Simulation summary

crystal; space group; system; method; remark; result; experiment
L10 AuCu; -; In replacing Cu (In_Cu), substituted fraction x = 1/16; DFT (r2SCAN); -; energy of substitution -0.06 eV; -
(110) Ir3 Pt1 surface; P4/mmm; 3.8 Å thick; DFT-PBEsol; -; E_surf 2.99 J/m²; -
Ba6 F2 N1 O3; C2/m; -; DFT-PBEsol; -; electronic density of states near the Fermi level (within about 0.4 eV) 0.189 states/eV per atom; -
Ni5 Pt3 Si4; I-42m; -; mBEEF; -; formation energy per atom -0.58 eV/atom; -
Ba1 Li4 O4 Sr1; C2/m; -; WC; doubtful: it includes the strain energy of another functional's geometry; ΔE_mix vs. P-3m1 Li2SrO2 and P-3m1 Li2BaO2 12.37 meV atom⁻¹; -
S4 Sc2 Sr1; Cmcm; -; MACE-MPA-0 (machine-learned potential); -; cell volume per atom 21.9 A^3/atom; S4 Sc2 Sr1 (Pnma): volume 21.44 Å³/atom (diffraction)
Hf2 N1; P-3m1; -; r2SCAN+SOC; -; electronic density of states near the Fermi level (within about 0.4 eV) 0.600 states/eV per atom; -
Ge2 Lu1 O7 Y1; C2; -; MACE-MPA-0 (machine-learned potential); -; cell volume per atom 14.1 A^3/atom; -
(110) Co1 Ni1 Pt4 surface; P4/mmm; 3.8 Å thick; hybrid DFT (HSE06); -; computed energy band gap 0.00 eV; -
Al1 Cu2 In3; Fmm2; -; DFT (LDA); doubtful: it includes the strain energy of another functional's geometry; formation energy per atom -0.01 eV/atom; -
(10-10) Al6 Ru1 Si2 surface; P-62m; 5.8 Å thick; HISS; -; computed energy band gap 0.00 eV; -
Au1 Ga1 Ge1 Se4; C2; -; DFT-PBEsol; -; CBM effective mass 0.08 m_e; -
(001) Mg1 S1 surface; P4_2/mnm; 10.2 Å thick; revTPSS; -; ionization potential 6.11 eV; -
tetragonal Zn3P2; -; Co replacing Zn (Co_Zn) (site 2 of 3), substituted fraction x = 1/24; DFT (r2SCAN); -; "total spin moment per cell 3 Bohr magnetons; largest local spin magnetic moment μ_spin 2.109 Bohr magnetons"; -
Fe6 Mn3 Pd1 Pt2; Pmm2; -; DFT (r2SCAN); doubtful: the cells may differ in a second way, such as a distortion that only some of them made, so their differences needn't come from the stated change; "unit-cell parameter a 4.127 Å; length of lattice vector b 4.165 Å; lattice parameter c 9.522 Å"; -
Sr2PdAg; P21/m; -; hybrid DFT (HSE06); doubtful: it includes the strain energy of another functional's geometry; formation energy per atom -0.49 eV/atom; -